DFT results

At the LDA+U level, Mn$_{6}$FeInO$_{2}$ (Fm$\bar{3}$m) shows a magnetic moment per atom of 2.82 μB/atom.

According to r²SCAN, alpha-MnSO$_{4}$ (-3.6% equibiaxial strain in (001), other strain components zero) has a magnetic moment per atom of 0.83 μB/atom.

At the PBEsol level, BaCrPO$_{6}$ (P312) shows a magnetic moment per atom of 0.11 μB/atom.

At the r2SCAN+rVV10 level, Co$_{3}$Sn$_{2}$AgIn$_{2}$ (R3m) shows a magnetic moment per atom of 0.41 μB/atom.

According to HSE06, AlCrRh$_{4}$Ga$_{2}$ (P4/mmm) (at 12 GPa) has a magnetic moment per atom of 0.00 μB/atom.

At the r2SCAN+rVV10 level, VMnNi$_{2}$ (I4/mmm) (remark: doubtful) shows a magnetic moment per atom of 0.61 μB/atom.

At the r2SCAN+rVV10 level, TiCr$_{2}$S$_{6}$ (C2/m) (+0.75% axial strain in the [010] direction) shows a magnetic moment per atom of 0.50 μB/atom.

According to PBEsol, Ti$_{3}$MoCo$_{4}$ (R$\bar{3}$m) has a magnetic moment per atom of 0.59 μB/atom.

According to PBEsol, CoPb$_{2}$ (C2/m) has a magnetic moment per atom of 0.33 μB/atom.

According to LDA, D022 VPt$_{3}$ (ferromagnetic) has a magnetic moment per atom of 0.04 μB/atom. In the lab, VPt3 (I4/mmm) shows a saturation moment per atom of 0.025 μB (4.2 K, high-field magnetization to 150 kOe).

At the r²SCAN level, MnCo2Ge (Fm-3m) shows a magnetic moment per atom of 1.26 μB/atom. In experiments on it, the saturation moment per atom is 1.27 μB (low temperature compared to Tc, SQUID magnetometry).

According to mBEEF, Fe$_{4}$Co$_{4}$PtNi (Amm2) (-4.5% axial strain in the [001] direction) has a magnetic moment per atom of 1.94 μB/atom.

According to rVV10, V$_{2}$Pt$_{2}$S$_{6}$TeSe (P1) (ferromagnetic) has a magnetic moment per atom of 0.16 μB/atom.

According to EV93, TaMnSe$_{5}$ (P2$_{1}$/m) (+0.75% axial strain in the [010] direction) (remark: not the ground state) has a magnetic moment per atom of 0.54 μB/atom.

At the v2-sregTM level, VSe (P63/mmc) (-2.4% biaxial strain in the (10-10) plane) (remark: not the ground state) shows a magnetic moment per atom of 1.32 μB/atom.

At the TM level, CoNiAgAl3 (P4mm) shows a magnetic moment per atom of 0.10 μB/atom.

At the HISS level, Co$_{2}$Ag$_{2}$Ir$_{3}$ (Cm) ((001) in-plane biaxial strain of -1.6%) shows a magnetic moment per atom of 0.85 μB/atom.

At the HSE06 level, VTe$_{2}$ (P6$_{3}$mc) ((0001) in-plane biaxial strain of +2.25%) shows a magnetic moment per atom of 0.47 μB/atom.

At the r²SCAN level, AgMnTiSe$_{4}$ (C2/m) (lattice fixed to that of AgMnTiS$_{4}$) shows a magnetic moment per atom of 0.00 μB/atom.

At the r²SCAN level, MnAg$_{2}$ (C2/m) ((010) in-plane biaxial strain of +1.5%) shows a magnetic moment per atom of 0.00 μB/atom.

At the optB88-vdW level, Sr$_{2}$CuP$_{2}$O$_{8}$ (C2/m) (remark: doubtful: a missing or small moment may come from starting with too little spin, or none) shows a magnetic moment per atom of 0.00 μB/atom.

According to PBEsol, Sb$_{2}$RuFeO$_{6}$ (Cm) (-3% axial strain in the [100] direction) has a magnetic moment per atom of 0.45 μB/atom.

According to HSE06, MoAu$_{3}$Te$_{4}$ (P$\bar{4}$3m) (lattice fixed to that of MoCu$_{3}$Te$_{4}$) has a magnetic moment per atom of 0.13 μB/atom.

According to rVV10, SnTiMoSe$_{6}$ (P3m1) (lattice fixed to that of SnZrMoSe$_{6}$) (remark: doubtful) has a magnetic moment per atom of 0.01 μB/atom.

At the rev-vdW-DF2+SOC level, EuOBr (P4/nmm) (+2.4% uniaxial strain along [001]) shows a magnetic moment per atom of 1.99 μB/atom.

At the HSE06 level, Mn$_{3}$SO$_{8}$ (P2) (remark: not the ground state) shows a magnetic moment per atom of 0.92 μB/atom.

At the HSE06 level, Ba$_{2}$MnSe$_{4}$ (Fmmm) (remark: not the ground state) shows a magnetic moment per atom of 0.00 μB/atom.

At the PBEsol level, Sr2Co2O5 (P4/mmm) shows a magnetic moment per atom of 0.36 μB/atom.

At the PBEsol+SOC level, MoVTe$_{4}$ (P$\bar{3}$m1) shows a magnetic moment per atom of 0.15 μB/atom.

According to PBEsol, FrMnAs (P4/nmm) has a magnetic moment per atom of 0.00 μB/atom.

At the optB88-vdW level, orthorhombic MnCoSi (Pnma) ((001) in-plane biaxial strain of +3%) shows a magnetic moment per atom of 1.13 μB/atom.

At the r²SCAN level, Y$_{2}$FeO$_{4}$ (I4/mmm) (at 6 GPa) shows a magnetic moment per atom of 0.42 μB/atom.